Simulation summary

MoPd<sub>7</sub> (Fm-3m, cubic) | r2SCAN meta-GGA | largest atom-resolved magnetic moment 1.03 μB | magnetization 0.13 T | absolute DOS spin polarization at E<sub>F</sub> 20 % | energy of the lowest non-ferromagnetic order relative to the ferromagnetic state 19 meV per magnetic atom
LiFeSi<sub>2</sub>O<sub>6</sub> pyroxene (C2/c, monoclinic) | r2SCAN+U | largest atom-resolved magnetic moment 3.99 μB | magnetization 0.00 T | energy of the lowest non-ferromagnetic order relative to the ferromagnetic state -7 meV per magnetic atom
Ni<sub>5</sub>Ge<sub>3</sub> (C2/c, monoclinic) | DFT (PBEsol) | shear modulus μ 67 GPa | modulus of elasticity 178 GPa
kesterite Ag2ZnGeS4 (I-4, no. 82) | HSE06 hybrid DFT | net spin moment 0.00 Bohr magnetons per atom
C14 TiMn<sub>2</sub> | r2SCAN meta-GGA | net spin moment 0.00 Bohr magnetons per atom
BeCdSi<sub>2</sub>P<sub>4</sub> (I-4, tetragonal) | r2SCAN meta-GGA | E<sub>f</sub> -0.32 eV per atom
CuHgMn<sub>2</sub>O<sub>6</sub> (C2/m, monoclinic) | r2SCAN+U | largest atom-resolved magnetic moment 2.60 μB | magnetization 0.00 T | energy of the lowest non-ferromagnetic order relative to the ferromagnetic state -47 meV per magnetic atom
Ta2S (I4/mmm) | vdW-DF3-opt2 | volume per atom 18.6 Å3/atom; vs experiment: Ta2S (Pbcm): volume 17.35 Å³/atom (diffraction)
HoSc<sub>4</sub>Mg<sub>5</sub> (P4/mmm, tetragonal) | r2SCAN meta-GGA | density ρ 3.22 g/cm3 | E<sub>compound</sub> − E<sub>competing</sub> phases 4 meV atom⁻¹ | density of states at the Fermi energy 0.92 per eV per atom
kesterite Cu<sub>2</sub>ZnSiTe<sub>4</sub> | HSE06 hybrid DFT | E<sub>f</sub> -0.32 eV per atom
FePt4 (I4/m), (231) surface | r2SCAN meta-GGA | surface energy 1.82 J m-2
Sc<sub>5</sub>Sb<sub>4</sub>S (C2/m, monoclinic) | r2SCAN, with independent particles | 365 nm k value of the film 2.26 | optical constant n of the film at a wavelength of 365 nm 2.66
La<sub>2</sub>ZrO<sub>5</sub> (Pnma, orthorhombic) | Boltzmann equation in the hybrid HSE06 | average phonon broadening relative to mode frequency at 300 K from the BTE with the HSE06 hybrid functional 10.25 %
Ga<sub>3</sub>O<sub>3</sub>(AsO<sub>4</sub>) (R3m, rhombohedral) | r2SCAN+rVV10 | net spin moment 0.00 Bohr magnetons per atom
Fe<sub>13</sub>Co<sub>3</sub> (P4/mmm, tetragonal) | r2SCAN meta-GGA | E<sub>f</sub> -0.10 eV per atom
InGeBi (Pnma) | r2SCAN+rVV10 | volume per atom 26.4 Å3/atom
BaPd<sub>3</sub>Sn<sub>2</sub> (P6mm, hexagonal), (10-11) facet | r2SCAN meta-GGA | surface energy 0.67 J m-2
ScCo2Sn2 (Pmmn) | r2SCAN meta-GGA | bulk modulus B 97 GPa
δ-tantalum(III) nitride | r2SCAN+rVV10 | volume per atom 10.6 Å3/atom; vs experiment: TaN (P6/mmm): volume 11.28 Å³/atom (diffraction)
SrScPt (P4/nmm) | r2SCAN meta-GGA | volume per atom 27.1 Å3/atom
Bi2MgMnO6 (P21/c), temperature: 300, grain: 50 | r2SCAN+U | four-phonon contribution to the total scattering rate of heat-carrying phonons at 300 K (BTE, r2SCAN+U) 13.0 % | mean free path at which the normalized cumulative κ<sub>ph</sub> reaches 0.5 at 300 K in r²SCAN+U BTE calculations 21.4 nm | ratio of polycrystalline (50 nm grains) to single-crystal lattice thermal conductivity at 300 K in r2SCAN+U 79.5 %
AgCu3V4O12 (Im-3) | r2SCAN+U, with independent particles | 365 nm k value of the film 1.33 | optical constant n of the film at a wavelength of 365 nm 2.53
GeAs<sub>3</sub>S<sub>6</sub> (R3, rhombohedral) | rev-vdW-DF2 | density ρ 3.39 g/cm3 | E<sub>compound</sub> − E<sub>competing</sub> phases 84 meV atom⁻¹ | density of states at the Fermi energy 0.36 per eV per atom
SrAu5Zn (I-4m2) | r2SCAN meta-GGA | volume per atom 19.6 Å3/atom